DFT results

According to DFT-r2SCAN, ordered Sn₀.₅Si₀.₅O₂ [P2₁/c] (biaxially strained by -1.2% in the (001) plane) has a computed lowest direct bandgap of 3.087 eV.
According to DFT (LDA), ordered Ga₁.₅Al₀.₅O₃ [Cm] (-1% uniaxial strain parallel to [010]) has a computed lowest direct bandgap of 2.785 eV. In experiments on Ga1.5Al0.5O3 (alloy, monoclinic beta, C2/m), the band gap is 5.15 eV (film, XPS energy loss onset).
At the GW (G0W0 from PBE) level, the copper selenide Cu₂Se [R-3m] (keeping the Cu₂S lattice) shows a computed lowest direct bandgap of 0.322 eV. Experimentally, unstrained Cu2Se (fluorite, Fm-3m) has a band gap of 1.2 eV (300 K, direct, uncertain).
According to B3LYP, ordered Sn₀.₂Ge₀.₈Te [Cm] (remark: doubtful) has a computed lowest direct bandgap of 1.056 eV.
According to DFT-HSE06, HLuO₂ [Pa-3] (keeping the HInO₂ lattice) has a computed lowest direct bandgap of 6.974 eV.
At the HSE06@PBE level, Li2PdBr4 [P4/mmm] shows a computed lowest direct bandgap of 1.978 eV.
According to PBE+D3(BJ), ordered Cd₀.₂Hg₀.₄Zn₀.₄S [Imm2] (biaxially strained by -0.75% in the (010) plane) has a computed lowest direct bandgap of 0.590 eV.
According to PBE+D3(BJ), WMo3S8 [Cm] (+1.5% uniaxial strain along [001], other dimensions held) has a computed lowest direct bandgap of 1.386 eV.
According to GFN1-xTB (tight binding), lonsdaleite (C) has a computed lowest direct bandgap of 5.725 eV. In the lab, C (diamond, Fd-3m) shows a smallest direct gap of 7.4 eV (300 K).
At the DFT-r2SCAN level, the magnesium tin nitride MgSnN₂ [P3m1] (remark: doubtful: the gap is so narrow that the bands may be crossed or inverted) shows a computed lowest direct bandgap of 0.028 eV. In the lab, MgSnN2 (alloy, Fm-3m) shows a band gap of 2.3 eV.
According to DFT-HSE06, ordered Si₀.₅Ge₀.₅ [P-3m1] has a computed lowest direct bandgap of 0.680 eV.
According to DFT-PBE, InGaAl2S6 [R3] has a computed lowest direct bandgap of 1.456 eV.